Calculated properties

We ran EAM (force field) on AgPtPd$_2$ in P4/mmm (remark: without LO-TO splitting) and found that its ω$_{max}$(Γ) is 208 cm^-1.
When WAg$_3$ in Pmmm is calculated with EAM (force field) (remark: without LO-TO splitting), the ω$_{max}$(Γ) is 175 cm^-1.
When TiNbZn$_2$ in P4/mmm (-1% uniaxial strain along [100]) is calculated with HSE (remark: without LO-TO splitting), the ω$_{max}$(Γ) is 292 cm^-1.
When CoSn$_2$ in I4/mcm (+3% uniaxial strain along [110], other dimensions held) is calculated with CHGNet 0.3.0 (machine-learned potential) (remark: without LO-TO splitting), the ω$_{max}$(Γ) is 113 cm^-1.
We ran PET-MAD-S 1.6 (machine-learned potential) on Y4S4TeSe in C2/m (remark: without LO-TO splitting) and found that its ω$_{max}$(Γ) is 320 cm^-1.
When Ba$_3$SrTa$_2$S$_9$ in P-3m1 is calculated with r²SCAN+D3(BJ)-ATM (remark: without LO-TO splitting), the ω$_{max}$(Γ) is 462 cm^-1.
We ran rVV10 on Ge2Sn2S3Te in Amm2 (remark: without LO-TO splitting) and found that its ω$_{max}$(Γ) is 278 cm^-1.
When Ir2Al2Ge in P-3m1 is calculated with GGA-PBEsol (remark: without LO-TO splitting), the ω$_{max}$(Γ) is 360 cm^-1.
We ran GGA-PBEsol on ZnBiAsSe in R3m (remark: without LO-TO splitting) and found that its ω$_{max}$(Γ) is 230 cm^-1.
When AuAlTe2 in I-42d is calculated with rev-vdW-DF2 (remark: without LO-TO splitting), the ω$_{max}$(Γ) is 300 cm^-1.
We ran PET-OMAD-S (machine-learned potential) on Pd$_2$Au$_2$Zn in I4/mmm (remark: without LO-TO splitting) and found that its ω$_{max}$(Γ) is 219 cm^-1.
When Pt$_2$AuCu in P4/mmm (on the lattice of Ni2AuCu) is calculated with PET-OMat-S (machine-learned potential) (remark: without LO-TO splitting), the ω$_{max}$(Γ) is 277 cm^-1.
We ran PET-OMat-S (machine-learned potential) on Nb$_3$Pd$_2$ in I4/mmm (remark: without LO-TO splitting) and found that its ω$_{max}$(Γ) is 221 cm^-1.
When KIF$_2$ in P6$_3$/mmc (-3% biaxial strain in the (10-10) plane) is calculated with HSE (remark: without LO-TO splitting), the ω$_{max}$(Γ) is 486 cm^-1.
We ran GGA-PBEsol on HfGeN$_2$O in I4mm (remark: without LO-TO splitting) and found that its ω$_{max}$(Γ) is 864 cm^-1.
When post-perovskite MgSiO$_3$ (+2.25% shear strain between [010] and [100]) is calculated with HISS (remark: without LO-TO splitting), the ω$_{max}$(Γ) is 867 cm^-1. When unstrained MgSiO3 (R-3) is measured, the highest zone-centre phonon is 802 cm⁻¹ (powder, 293 K, Raman spectroscopy).
We ran HSE on Ba2NiHg in R3m (remark: without LO-TO splitting) and found that its ω$_{max}$(Γ) is 121 cm^-1.
We ran GGA-PBEsol on InSnO$_2$ in R-3m (remark: without LO-TO splitting) and found that its ω$_{max}$(Γ) is 529 cm^-1.
When GeSi7 in Cm (-2.4% biaxial strain in the (001) plane) is calculated with Tersoff (force field) (remark: without LO-TO splitting), the ω$_{max}$(Γ) is 554 cm^-1.
When Sr$_2$ScBiO$_6$ in R-3 is calculated with optPBE-vdW (remark: without LO-TO splitting), the ω$_{max}$(Γ) is 663 cm^-1.
We ran GGA-PBEsol on Pb$_3$HgS$_2$Se$_2$ in R3m (remark: without LO-TO splitting) and found that its ω$_{max}$(Γ) is 220 cm^-1.
When BaSrZnMoO$_6$ in F-43m is calculated with SevenNet-0 (machine-learned potential) (remark: without LO-TO splitting), the ω$_{max}$(Γ) is 774 cm^-1.
When KCuCl$_2$ in I-42d (+1.5% biaxial strain in the (001) plane, other dimensions held) is calculated with r²SCAN+D4 (remark: without LO-TO splitting), the ω$_{max}$(Γ) is 258 cm^-1.
When La$_2$NiCu in Amm2 (on the lattice of La2PdCu) is calculated with HSE (remark: without LO-TO splitting), the ω$_{max}$(Γ) is 130 cm^-1.